[r2SCAN+rVV10] Sn₂Te₃ (space group R-3m), +1.2% equibiaxial strain in (0001): lattice constant a = 4.283 Å, lattice constant c = 30.36 Å, density = 6.407 g/cm³, mean distance to the nearest neighbour = 3.006 Å, shortest distance from Sn to its first shell of neighbours = 2.971 Å, longest distance from Sn to its first shell of neighbours = 3.145 Å
[r2SCAN] pyrochlore bismuth pyrostannate, +1% equibiaxial strain in (110): volume = 14 Å³ per atom
[r2SCAN] RuV (space group Imma): volume = 13 Å³ per atom [expt.: RuV (Pm-3m): volume = 13.50 Å³/atom (diffraction)]
[HSE06] AuKS₂ (space group Cmcm), lattice fixed to that of RbAuS₂: calculated smallest direct gap = 2.369 eV, hole mass (harmonic mean over directions) = 1.197 m_e
[PBEsol] Ag₄InSbSn₂ (space group I4/mmm): density of states within about 0.2 eV of the Fermi level = 0.461 states/eV per atom
[r2SCAN] Y2SnTe4 (space group P1), P1 order: mean electron effective mass = 0.65 electron masses
[PBEsol] Al₂CoCuRu (space group P4mm): density of states within about 0.2 eV of the Fermi level = 0.706 states/eV per atom
[HSE06+D3(BJ)] C₃H₂₀Cl₂N₂O₅Pt (space group P-1), external pressure of 1.5 GPa: calculated smallest direct gap = 3.785 eV
[DD-RSH-CAM] paratellurite (tellurium(IV) oxide), (001) in-plane biaxial strain of +3%, no out-of-plane cell relaxation: onset of strong absorption (10 per μm) = 5.080 eV, reflectance at 589 nm = 13.12 %, refractive index at 589 nm = 2.135, extinction coefficient at 589 nm = 0.000, refractive index at 193 nm = 2.649, extinction coefficient at 193 nm = 1.225 [expt.: unstrained TeO2 (P41212): refractive index = 2.35]
[LDA] Al6PAs2Sb3 (space group Cm): hole mass (harmonic mean over directions) = 0.224 m_e
[HSE06] thortveitite-type indium pyrosilicate, -4.5% equibiaxial strain in (010): mean electron effective mass = 0.39 electron masses
[MACE-MPA-0 (machine-learned potential)] ordered Sn₀.₂Ge₀.₈Se₀.₆Te₀.₄ (space group I4mm), +1% equibiaxial strain in (110): volume = 27 Å³ per atom
[PET-MAD-S 1.6 (machine-learned potential)] BiGaIn₄P₄ (space group R3m): volume = 27 Å³ per atom
[PBEsol] AuBe5-type Cu₅Lu: density of states within about 0.2 eV of the Fermi level = 0.539 states/eV per atom
[HSE06] CrGa (space group Fd-3m): formation energy = 0.0 eV per atom
[EAM (force field)] Pd5Au (space group C2/m): bulk modulus = 185 GPa
[r2SCAN] CuTe (space group P42/mnm): volume = 25 Å³ per atom [expt.: CuTe (Pmmn): volume = 21.37 Å³/atom (diffraction)]
[PBEsol] Ag₄GaMg₅ (space group P4/mmm): formation energy = -0.2 eV per atom
[SevenNet-l3i5 (machine-learned potential)] CaAl2Sb (space group P4/mmm): volume = 23 Å³ per atom
[r2SCAN] ordered TlBr₀.₈I₀.₂ (space group C2/m), +1.5% equibiaxial strain in (001): energy relative to the unstrained cell = 1.066 meV/atom, mean in-plane stress, positive in tension = 0.312 GPa
[PBEsol] AlMo₃Nb₃Ta (space group R3), +0.75% equibiaxial strain in (11-20): density of states within about 0.2 eV of the Fermi level = 0.606 states/eV per atom, energy relative to the unstrained cell = 1.725 meV/atom, mean in-plane stress, positive in tension = 2.513 GPa
[r2SCAN] AuBaCdGe₂ (space group I-4m2): calculated band gap = 0.0 eV
[HSE06] Ti4PbC2Se (space group P-6m2): calculated band gap = 0.0 eV
[PET-MAD-S 1.6 (machine-learned potential)] ordered Ba₀.₅Ca₀.₅ZnSn (space group Imm2), external pressure of 2 GPa: volume = 27 Å³ per atom
[optPBE-vdW] PSb₃Ti (space group Pm), +2% [010] uniaxial strain (remark: doubtful): energy relative to the unstrained cell = 2.566 meV/atom
[PBEsol] Co₇CuNb₃Ti (space group R3m), -3% [11-20] uniaxial strain: volume = 12 Å³ per atom
[HSE06] AlAs₂B (space group R3m): calculated band gap = 1.3 eV
[LDA] AgF₆Na₂Tl (space group R3): mean electron effective mass = 0.57 electron masses
[PET-OMat-S (machine-learned potential)] ordered Hf₀.₅Zr₀.₅TaN₂ (space group R3m) (remark: without LO-TO splitting): highest zone-center phonon frequency = 534 cm⁻¹
[PET-OMat-S (machine-learned potential)] TiFeGa (space group I4mm): bulk modulus = 127 GPa
[r2SCAN] Hf₂N₃Sc (space group P-3m1): volume = 12 Å³ per atom
[rVV10] LuS₄Ta (space group P2/m): bulk modulus = 39 GPa